{"formula": "CdTi2C", "sg": "R3m", "xc": "r²SCAN+SOC", "calculated band gap [eV]": 0.00}
{"formula": "InSbS₃", "sg": "No. 12", "case": "biaxially strained by -1% in the (100) plane", "xc": "HSE06+D3(BJ)", "volume [Å³ per atom]": 22.8}
{"formula": "GaInSe₂Te", "sg": "No. 8", "case": "biaxially strained by -0.75% in the (001) plane", "xc": "r²SCAN+D3(BJ)", "lowest optical phonon at the zone centre (negative if imaginary) [cm⁻¹]": 15.19}
{"formula": "alarsite (aluminum arsenate)", "case": "biaxially strained by +0.75% in the (0001) plane", "xc": "r²SCAN+rVV10", "calculated band gap [eV]": 4.95}
{"formula": "tantalum pentoxide", "sg": "No. 65", "case": "+3% [001]/[100] shear strain", "xc": "CHGNet 0.3.0 (machine-learned potential)", "energy relative to the unstrained cell [meV/atom]": 1.839, "shear stress [GPa]": 1.389}
{"formula": "Mo₂Ti", "sg": "No. 65", "case": "lattice fixed to that of TiNb₂", "xc": "optB88-vdW", "density of states within about 0.2 eV of the Fermi level [states/eV per atom]": 1.279}
{"formula": "HgCd₂SSe₂", "sg": "No. 156", "xc": "DFT (r2SCAN)", "mean electron mass [electron masses]": 0.05}
{"formula": "ordered Ga₀.₇₅Al₀.₂₅N", "sg": "No. 160", "case": "ε_[112̄0] = -0.8%, uniaxial", "xc": "hybrid DFT (HSE06)", "calculated smallest direct gap [eV]": 3.436, "energy relative to the unstrained cell [meV/atom]": 0.696, "uniaxial stress, positive in tension [GPa]": -2.515, "measured": "Ga0.75Al0.25N (alloy, P63mc): band gap 3.95 eV (film, 106 nm, 300 K, spectroscopic ellipsometry)"}
{"formula": "SnMg₂Cs₂Te₄", "sg": "No. 12", "xc": "hybrid DFT (HSE06)", "calculated band gap [eV]": 1.74}
{"formula": "Ca₂TeCl₂", "sg": "No. 164", "xc": "DFT (PBEsol)", "remark": "doubtful", "hole mass (harmonic mean over directions) [m_e]": 0.583}
{"formula": "MgGeP₂O₈", "sg": "No. 12", "case": "ε_[001] = +1%, uniaxial", "xc": "HSE06+BSE", "binding energy of the lowest direct exciton [eV]": 0.838, "refractive index at 589 nm with excitons": 1.780}
{"formula": "Cs₃SO₄F", "sg": "No. 215", "xc": "DFT (PBEsol)", "energy of formation [eV per atom]": -2.10}
{"formula": "tantalum diselenide", "sg": "No. 166", "case": "ε_[112̄0] = -2.25%, uniaxial", "xc": "DFT (LDA)", "lowest optical phonon at the zone centre (negative if imaginary) [cm⁻¹]": 153.9}
{"formula": "In₂GeF₄", "sg": "No. 139", "xc": "rVV10", "lowest optical phonon at the zone centre (negative if imaginary) [cm⁻¹]": -114.0}
{"formula": "SnPtO4", "sg": "Cmmm", "xc": "DFT (PBEsol)", "energy of formation [eV per atom]": -1.13}
{"formula": "Rh₃Mo₂Mg", "sg": "No. 123", "xc": "MS-B86bl", "density of states within about 0.2 eV of the Fermi level [states/eV per atom]": 0.629}